Sn5C3Ge2 (space group I-4m2) by HSE06 → lowest ω_opt(Γ) (< 0 if imaginary) 41.60 cm^-1
VRuHfSi2 (space group I-4m2) by PBEsol → lowest ω_opt(Γ) (< 0 if imaginary) 85.13 cm^-1
BeCdSe2 (space group Cm), -0.75% biaxial strain in the (010) plane by r2SCAN → lowest ω_opt(Γ) (< 0 if imaginary) 38.95 cm^-1, relative permittivity ε_r (electronic contribution, averaged over directions) 6.143, direction-averaged n(0) 2.479
Ni7Mn (space group Fm-3m), under biaxial strain of -0.75% in the (001) plane by MACE-MPA-0 (machine-learned potential) → lowest ω_opt(Γ) (< 0 if imaginary) 123.5 cm^-1
Bi4S5Te (space group C2/m) by PET-OMAD-S (machine-learned potential) → lowest ω_opt(Γ) (< 0 if imaginary) 18.91 cm^-1
Ca3MgSr2Ba6 (space group Imm2), uniaxial strain ∥ [100]: +1.5%, transverse dimensions constant by PET-MAD-S 1.6 (machine-learned potential) → lowest ω_opt(Γ) (< 0 if imaginary) 20.64 cm^-1
Ga2SrGe2 (space group P-3m1) by PBEsol → lowest ω_opt(Γ) (< 0 if imaginary) 34.07 cm^-1
Mg2GeO4 (space group Imma), P = 8 GPa by PBEsol → lowest ω_opt(Γ) (< 0 if imaginary) 154.9 cm^-1, relative permittivity ε_r (electronic contribution, averaged over directions) 3.404, direction-averaged n(0) 1.845; vs experiment: Mg2GeO4 (Fd-3m) at ambient pressure: refractive index = 1.769 (powder, at 589 nm, grain immersion in white light)
Ga3InP3As (space group Amm2), uniaxially strained by +1% along [001] by r2SCAN → lowest ω_opt(Γ) (< 0 if imaginary) 61.44 cm^-1
Pt6AlGe (space group I-42m) by MACE-MPA-0 (machine-learned potential) → lowest ω_opt(Γ) (< 0 if imaginary) 33.32 cm^-1
Na3TeF (space group Pm-3m) by LDA → lowest ω_opt(Γ) (< 0 if imaginary) 116.7 cm^-1, relative permittivity ε_r (electronic contribution, averaged over directions) 4.242, direction-averaged n(0) 2.060, double refraction (n_e − n_o) 0.000
YMgZnAl (space group F-43m), at 1.5 GPa by MACE-MPA-0 (machine-learned potential) → lowest ω_opt(Γ) (< 0 if imaginary) 123.9 cm^-1
NaLi2YP2 (space group P-3m1) by PBEsol → lowest ω_opt(Γ) (< 0 if imaginary) 139.9 cm^-1
TaZrSeTe3 (space group P3m1), under biaxial strain of +0.5% in the (0001) plane by r2SCAN+D3(BJ) → lowest ω_opt(Γ) (< 0 if imaginary) 23.74 cm^-1
Cu2IrAg (space group P4/mmm) by PET-OMAD-S (machine-learned potential) → lowest ω_opt(Γ) (< 0 if imaginary) -28.44 cm^-1
ZnAg2GeTe2Se2 (space group P1) by PBEsol → lowest ω_opt(Γ) (< 0 if imaginary) 25.59 cm^-1